Calculations on Ta2Mo3 (P4/mmm) with DFT (PBEsol) (remark: without LO-TO splitting) yield a highest optical phonon frequency at Γ of 260 cm^-1.
With DFT (PBEsol), we obtain for the point defect Ca<sub>Zn</sub> in rock-salt ZnO (Fm-3m) (1 out of 27) a substitution energy of -3.14 eV.
With HLE17, we obtain for the (10-11) face of Ni<sub>6</sub>Fe (R-3) (t<sub>film</sub> = 8.2 Å) a work function Φ of 4.81 eV.
With DFT (PBEsol), we obtain for Cu2MnSiSe4 (I-42m) a largest atomic spin magnetic moment of 4.167 μB.
Calculations on the point defect S<sub>O</sub> (next to 1 Ti) in tetragonal TiBaO<sub>3</sub> (P4mm) (4.17% S substitution) with DD-r²SCANH yield a calculated widest DOS gap near the Fermi level E<sub>F</sub> of 3.459 eV and a calculated highest occupied to lowest unoccupied eigenvalue gap of 3.459 eV. When undoped TiBaO3 (P4mm) is measured, the band gap is 3.2 eV.
Calculations on the neutral point defect Mn<sub>In</sub> (site 2 of 2) in In<sub>3</sub>Pt<sub>12</sub>Mn (P4/mmm) (32 atoms per supercell, pure elements as reference) with SOGGA (remark: doubtful: it includes the strain energy of another functional's geometry) yield an E<sub>form</sub> of 0.52 eV.
Calculations on Ti5Si (R32) with r2SCAN meta-GGA yield a density of states within about 0.2 eV of the Fermi energy of 0.797 states/eV per atom.
Calculations on Ga substituting for Zn in Li2ZnSi (P-3m1) (1 in 18) with r2SCAN meta-GGA (remark: doubtful) yield a substitution energy of 0.15 eV.
With HSEsol, we obtain for the (100) face of ordered Mg<sub>0.5</sub>Hg<sub>0.25</sub>Zn<sub>0.25</sub>Se (I-42m) (t<sub>film</sub> = 14.8 Å) an ionization potential of 6.14 eV.
Calculations on the (11-20) face of ZnCu<sub>2</sub>PdY<sub>4</sub> (R-3m) (t<sub>film</sub> = 4.9 Å) with SevenNet-l3i5 (machine-learned potential) yield an E<sub>surf</sub> of 0.64 J/m².
Calculations on Pt<sub>3</sub>Co<sub>8</sub> (C2/m) with r2SCAN meta-GGA yield a density of states within about 0.4 eV of the Fermi energy of 0.836 states/eV per atom, a spin polarisation near the Fermi level of -70.36 % and a largest atomic spin magnetic moment of 2.062 μB.
Calculations on the (001) surface of Cs2PuO2Cl4 (C2/m) (5.9 Å film) with vdW-DF2 (remark: doubtful: it includes the strain energy of another functional's geometry) yield an E<sub>surf</sub> of 0.14 J/m².
With r2SCAN meta-GGA, we obtain for a neutral Pd-on-V antisite (next to 4 Pd and 4 V) in V2Pd (P4/nmm) (24-atom cell) a density of states within about 0.4 eV of the Fermi energy of 0.927 states/eV per atom.
Calculations on a neutral Cu interstitial in CdZn3Te4 (R3m) (32-atom cell, from the pure elements) with MACE-MPA-0 (machine-learned potential) yield an E<sub>form</sub> of 1.12 eV.
With HSE06 hybrid DFT, we obtain for Ca substituting for Pd (site 3 of 3) in vysotskite (PdS) (P42/m) (1 in 16) a calculated widest DOS gap near the Fermi level E<sub>F</sub> of 0.945 eV and a calculated highest occupied to lowest unoccupied eigenvalue gap of 0.945 eV. Experimentally, PdS (P42/m) has a band gap of 1.6 eV (approximate, n-type).
Calculations on the point defect Cr<sub>Mn</sub> (3-fold site) in ZnMn<sub>3</sub>C<sub>2</sub> (P6<sub>3</sub>/mmc) (1 out of 24) with HSE06 hybrid DFT (remark: doubtful: it includes the strain energy of another functional's geometry) yield a substitution energy of -0.47 eV.